At the HSE06 hybrid DFT level, In3BN4 (P-43m) (at 6 GPa) shows a calculated band gap of 0.91 eV.
According to HSE06 hybrid DFT, Nb$_{4}$Ti$_{2}$CN$_{5}$ (P3m1) has a calculated band gap of 0.00 eV.
At the HSE06+D3(BJ) level, InSbSe$_{3}$ (Cm) shows a calculated band gap of 0.71 eV. As measured, InSbSe3 (α, orthorhombic) has a band gap of 1.1 eV.
At the r2SCAN+SOC level, MnCoSi4 (P4/mmm) (on the lattice of MnOsSi4) shows a calculated band gap of 0.00 eV.
At the DFT (PBEsol) level, CdMn4Se4Te (Cm) (remark: not the ground state) shows a calculated band gap of 0.00 eV.
At the SCAN level, AuLaSO$_{2}$ (P2$_{1}$) (-1.2% biaxial strain in the (001) plane) shows a calculated band gap of 1.53 eV.
At the DFT-LDA level, ZnPtCaSr (F$\bar{4}$3m) shows a calculated band gap of 0.00 eV.
At the HSE06 hybrid DFT level, CdSnGe2P4 (I-4) (on the lattice of CdZnGe2P4) shows a calculated band gap of 0.00 eV.
According to HSE06 hybrid DFT, AlAuRh$_{2}$ (P4/mmm) has a calculated band gap of 0.00 eV.
At the HSE06 hybrid DFT level, arsenopyrite-type RuSbTe (P21/c) shows a calculated band gap of 1.53 eV. When it is measured, the band gap is 0.5 eV.
According to HSE06 hybrid DFT, CuNi$_{2}$Ta (I4/mmm) has a calculated band gap of 0.00 eV.
At the DFT (PBEsol) level, Ni$_{2}$CoCr (P4/mmm) (remark: doubtful) shows a calculated band gap of 0.00 eV.
At the SCAN+rVV10 level, wurtzite-derived Zn$_{2}$PN$_{3}$ (+2% biaxial strain in the (010) plane, other dimensions held) shows a calculated band gap of 2.75 eV. As measured, unstrained Zn2PN3 (Cmc21) has a band gap of 3.8 eV (powder, 295 K, diffuse reflectance).
At the HISS level, Al7NAs6 (R3) shows a calculated band gap of 2.25 eV.
At the DFT (PBEsol) level, AgNb$_{5}$ (P4/mmm) (on the lattice of Nb5Cu) shows a calculated band gap of 0.00 eV.
According to r2SCAN+SOC, AlIn$_{4}$Sb$_{4}$As (Imm2) (remark: doubtful: the gap is so narrow that the bands may be crossed or inverted) has a calculated band gap of 0.06 eV.
According to HSE06 hybrid DFT, IrN2 (P21/c) (-1.2% biaxial strain in the (010) plane) has a calculated band gap of 1.30 eV.
At the r2SCAN+D3(BJ) level, W2S3Te (P3m1) (+2% uniaxial strain along [11-20], other dimensions held) shows a calculated band gap of 0.28 eV.
At the LAK level, cobalt digermanide (Pnnm) shows a calculated band gap of 0.00 eV. As measured, CoGe2 (phase not stated) has a band gap of 0 eV (metallic, no gap).
At the DFT (PBEsol) level, KScS2 (R-3m) shows a calculated band gap of 1.63 eV.
At the HSE06 hybrid DFT level, TaBa$_{2}$O$_{4}$ (I4/mmm) (at 6 GPa) shows a calculated band gap of 0.00 eV.
At the PBE0 level, Ge2BiSbSe5 (R3m) (remark: doubtful) shows a calculated band gap of 0.59 eV.
According to HSE06 hybrid DFT, W$_{3}$Mo$_{2}$Ta (P4/mmm) (on the lattice of TaNb2W3) has a calculated band gap of 0.00 eV.
According to DD-RSH-CAM, BNbO$_{4}$ (I4$_{1}$/amd) has a calculated band gap of 5.22 eV.